Calculated properties

optB88-vdW gives the (100) ordered Sc$_{0.8}$Al$_{0.2}$N surface [C2/m] (9.0 Å film) an electron work function of 3.1 eV.
r²SCAN predicts that the (10-10) Zr$_2$CN surface [R-3m] (5.6 Å film) (remark: doubtful: it includes the strain energy of another functional's geometry) has a specific surface energy of 3.4 J m-2.
PBEsol predicts that NiP2SnSe6 [C2] has a largest local magnetic moment (spin contribution) of 0.000 μ_B.
optB88-vdW gives the neutral point defect O$_\text{i}$ in ScZnInO$_4$ [R3m] (28-atom cell, from the pure elements) (remark: doubtful: it includes the strain energy of another functional's geometry) a formation enthalpy of 0.8 eV.
PBE predicts that MoB4 [Immm] has a volume per atom of 9 Å^3/atom.
PBE+D3(BJ) predicts that a two-dimensional crystal of Fe$_2$AsCl [P4mm] (2 layers) has an average nearest-neighbour interatomic distance of 2.435 angstrom, a separation of the outermost nuclei along the surface normal of 9.497 angstrom and a mean spacing of neighbouring layers of 6.034 angstrom.
PBEsol predicts that the (100) ordered PbS$_{0.25}$Se$_{0.5}$Te$_{0.25}$ surface [C2/m] (14.2 Å film) has a calculated VBM–CBM gap of 1.0 eV.
PBE+D3(BJ) gives a sheet of AsSbSTe2 [R3m] (3 layers) a cleaving energy of 0.5 J m-2.
MACE-MPA-0 (machine-learned potential) predicts that Pt2GeSi [Pmn21] has a lowest Γ-point phonon frequency excluding acoustic modes (imaginary reported as negative) of 25.15 cm-1.
PBE gives the (110) ScCoTe surface [F-43m] (4.3 Å film) a CBM depth below vacuum of 3.3 eV.
PBEsol+U predicts that the (0001) 1T-Li$_2$MnO$_2$ surface (10.5 Å film) has a largest local magnetic moment (spin contribution) of 4.552 μ_B.
When SnSSe (alloy, P-3m1) is measured, the band gap is 1.59 eV (nanostructure, diffuse reflectance). PBE0@PBE gives Janus SnSSe [P3m1] a calculated VBM–CBM gap of 2.3 eV.
r2SCAN+D3(BJ) gives a two-dimensional crystal of ordered GaSe$_{0.25}$S$_{0.75}$ [Cm] (1 layer) a calculated smallest direct gap of 2.895 eV.
PBE gives the (10-10) SrCu$_4$As$_2$ surface [R-3m] (6.1 Å film) a specific surface energy of 0.8 J m-2.
r²SCAN predicts that ordered Al$_{1.5}$In$_{0.5}$GaTe$_2$S$_2$ [Pm] (remark: doubtful: it includes the strain energy of another functional's geometry) has an alloy formation enthalpy from the Pm parent compounds In$_2$GaTe$_2$S$_2$ and Al$_2$GaTe$_2$S$_2$ of 5.831 meV atom⁻¹.
PBEsol gives Na$_2$In$_3$Pb$_3$ [Pmmm] an average DOS within approximately ±0.4 eV of the Fermi level of 0.502 states/eV per atom.
r²SCAN predicts that the (010) ordered Sn$_{0.5}$Ge$_{0.5}$N surface [Ima2] (3.8 Å film) (remark: doubtful: it includes the strain energy of another functional's geometry) has a specific surface energy of 1.2 J m-2.
PBEsol gives the (100) MgTe$_3$ surface [P-42$_1$m] (11.7 Å film) (remark: doubtful: the cells may differ in a second way, such as a distortion that only some of them made, so their differences needn't come from the stated change) a CBM depth below vacuum of 4.3 eV.
PBEsol predicts that O substituting for N in TaN [P-3m1] (under -1.5% of biaxial strain in the (0001) plane, 1 in 18) has an average DOS within approximately ±0.4 eV of the Fermi level of 0.247 states/eV per atom.
PBE+D3(BJ) gives ordered Ge$_{0.5}$SiSn$_{0.5}$C [P3m1] an average DOS within approximately ±0.2 eV of the Fermi level of 0.119 states/eV per atom.
PBEsol gives the (11-20) ordered In$_{0.2}$Ga$_{0.8}$Sb surface [R3m] (4.4 Å film) a specific surface energy of 0.4 J m-2.
r2SCAN+rVV10 gives the neutral point defect v$_\text{Se}$ (site 1 of 3) in ordered Bi$_2$Se$_{1.5}$Te$_{1.5}$ [Cm] (30-atom cell, from the pure elements) (remark: doubtful: it includes the strain energy of another functional's geometry) a formation enthalpy of 2.3 eV.
rev-vdW-DF2 gives the neutral point defect v$_\text{N}$ (site 1 of 2) in BN [P-6m2] (36-atom cell, N-rich) a formation enthalpy of 8.0 eV.
PBEsol gives the point defect N$_\text{B}$ in CrB-type NbB (1 in 14) an average DOS within approximately ±0.4 eV of the Fermi level of 0.292 states/eV per atom.
PBE gives the (100) Fe$_3$Co$_2$Pt surface [P2/m] (12.6 Å film) an average nearest-neighbour interatomic distance of 2.432 angstrom, a slab thickness between the outermost nuclei of 10.57 angstrom and a closest atom–atom distance of 2.336 angstrom.
r²SCAN gives the neutral point defect P$_\text{Cd}$ in ordered CdAs$_{0.5}$P$_{1.5}$ [C2] (24-atom cell) an average outward displacement of the defect's nearest neighbors of -0.038 angstrom and a maximum host-atom displacement Δr$_{max}$ of 0.272 angstrom.
LDA gives the point defect Zr$_\text{Hf}$ in rock-salt HfC (1 in 16) a substitutional energy of 0.2 eV.
PBE predicts that YRu3B2 [P6/mmm] has an average DOS within approximately ±0.4 eV of the Fermi level of 0.690 states/eV per atom.
r2SCAN+D3(BJ) gives the (100) GaSb surface [I-4m2] (13.6 Å film) an average DOS within approximately ±0.2 eV of the Fermi level of 0.396 states/eV per atom.
r2SCANh predicts that the (11-20) surface of CdHfO3 [R3c] (8.3 Å film) has a calculated VBM–CBM gap of 3.5 eV.
HSE06 predicts that ordered MoSSe$_{0.5}$Te$_{0.5}$ [P3m1] has a calculated energy of the lowest unoccupied state relative to the highest occupied state of 0.124 eV.
r²SCAN gives the point defect Lu$_\text{Ca}$ in CsCaCl$_3$ [Cmmm] (under -1.5% of biaxial strain in the (110) plane (on the ordered crystal's own axes), 1 in 6) a largest local magnetic moment (spin contribution) of 0.227 μ_B.